Calculated properties

Calculations on Si$_2$SO$_3$ [Cc] (P1-ordered, unlike-pair fraction 54%) with DFT (r2SCAN) yield a formation energy of -2.43 eV/atom.
With hybrid DFT (HSE06), we obtain for CuTiO$_3$ [Pnma] a magnetic moment of 0.20 μB/atom.
Calculations on ZrMo3S8 [Imm2] with r2SCAN+rVV10 (remark: doubtful: it includes the strain energy of another functional's geometry) yield a formation energy of -1.12 eV/atom.
With BLYP, we obtain for Na$_2$Li$_2$MgZnTe$_4$ [Cm] (uniaxial strain ∥ [010]: +3.6%) a hole mass (harmonic mean over directions) of 0.567 m_e.
With PBEsol+DMFT, we obtain for MnCu4Al5 [P4/mmm] (-0.75% biaxial strain in the (100) plane) a largest lasting moment of a d shell in the paramagnet of 1.034 μB, a largest instantaneous moment of a d shell of 2.071 μB and a mass enhancement of the quasiparticles of 1.958.
Calculations on Sc$_2$FeRu$_3$C$_2$P$_2$ [Cm] with DFT (PBEsol) yield a calculated band gap of 0.00 eV.
Calculations on δ-GaSe (uniaxial strain ∥ [1-100]: -2.4%) with HSE06+D3 yield a volume of 24.8 Å³/atom. When unstrained GaSe (P63mc) is measured, the volume is 24.41 Å³/atom (diffraction).
With DFT (r2SCAN), we obtain for Cr$_2$Se$_2$ClI [Pmm2] a hole mass (harmonic mean over directions) of 0.400 m_e and a largest spin moment on one atom of 3.152 μB.